formula  symmetry  system  theory  remark  result  expt.
ordered Ga0.25Al0.75N  P3m1  uniaxial strain ∥ [0001]: +1.5%  HSE06 hybrid DFT  -  calculated minimum direct energy gap 4.559 eV  Ga0.25Al0.75N (alloy, P63mc): band gap 5.2 eV (film, doped, 295 K, photoluminescence)
BeMgZn2S4  P-42m  -  M06-SX  -  calculated band gap 4.30 eV  -
Ti2VAg  P42/mmc  -  OFR2  -  volume per atom 15.5 Å³/atom  -
CuInGeS4  I-4  on the lattice of CuInSiS4  HSE12s  -  calculated minimum direct energy gap 2.721 eV  -
InGa3Al2As6  Pmm2  on the lattice of InGa3Al2P6  HSE12  -  calculated minimum direct energy gap 1.894 eV  -
K2Ag4BiAs  Pmm2  -  r2SCAN meta-GGA  -  DOS near E_F (about ±0.2 eV) 0.083 states/eV per atom  -
Sc2O2S  P63/mmc  -  HSE06 hybrid DFT  -  calculated band gap 3.24 eV  -
LaCuZnGa2  I-4m2  -  MACE-MPA-0 (machine-learned potential)  -  volume per atom 19.4 Å³/atom  -
NaHgBiS4  I-4  -  mTASK  -  directionally averaged hole effective mass (harmonic mean) 1.402 m_e  -
AlB2-type tantalum diboride  -  uniaxial strain ∥ [11-20]: -3%  PET-MAD-S 1.6 (machine-learned potential)  without LO-TO splitting  maximum zone-center phonon frequency (no LO-TO splitting) 907 cm⁻¹  -
Sr2AgGa  Fm-3m  -  r²SCAN-L  -  DOS near E_F (about ±0.2 eV) 0.829 states/eV per atom; average Fermi velocity 4.347 10⁵ m/s  -
Bi4As2Se3  P-3m1  uniaxial strain ∥ [1-100]: -1%  HSE06+D3  -  cell parameter a 4.127 Å; length of lattice vector c 16.85 Å; mass per unit volume 8.119 g/cm^3; mean distance to the closest neighbouring atom 2.861 Å; minimum first-shell distance around Se 2.819 Å; maximum first-shell Se–neighbour separation r_max 3.074 Å  -
NbNiB4  Cmmm  -  DFT (PBEsol)  -  room-temperature resistivity 52.0 μΩ·cm  -
KLiCdSe2  I-4m2  using the KLiMgSe2 cell parameters  r2SCAN meta-GGA  -  mean distance to the closest neighbouring atom 2.827 Å; average Cd-site bond length (4 nearest neighbors) 2.646 Å  -
Sc3RuPt2  P4/mmm  -  HSE06 hybrid DFT  -  calculated band gap 0.00 eV  -
Ga3P2As  I-4m2  -2% biaxial strain parallel to (001)  PET-OMat-S (machine-learned potential)  -  volume per atom 21.3 Å³/atom  -
Ca2NCl  P63/mmc  -  optPBE-vdW  -  calculated band gap 2.48 eV  -
TaTi2Ru  P4/mmm  -  r²SCAN+rVV10  -  formation energy from the elements -0.40 eV/atom  -
ScCuMnGe2  I-4m2  -  PBEsol+SOC  -  DOS near E_F (about ±0.2 eV) 0.593 states/eV per atom; maximum site-projected spin moment 2.662 Bohr magnetons; largest single-atom μ_orb (magnitude) 0.010 Bohr magnetons  -
MgSnTe2  R-3m  -  PET-OMAD-S (machine-learned potential)  without LO-TO splitting  maximum zone-center phonon frequency (no LO-TO splitting) 242 cm⁻¹  -
ordered Nb0.5Ta0.5Al  Cmmm  -  HSE06 hybrid DFT  -  DOS near E_F (about ±0.2 eV) 0.340 states/eV per atom; average Fermi velocity 6.284 10⁵ m/s  -
NbNiCuAl  F-43m  using the ZrNiCuAl cell parameters  MACE-MPA-0 (machine-learned potential)  -  minimum optical phonon frequency ω_min at the Γ point (imaginary modes negative) 103.6 cm⁻¹  -
RuCuSn  P4/nmm  -  PET-MAD-S 1.6 (machine-learned potential)  -  bulk modulus K 144 GPa  -
V2NbSb  Ama2  -  HSE06 hybrid DFT  -  calculated band gap 0.00 eV  -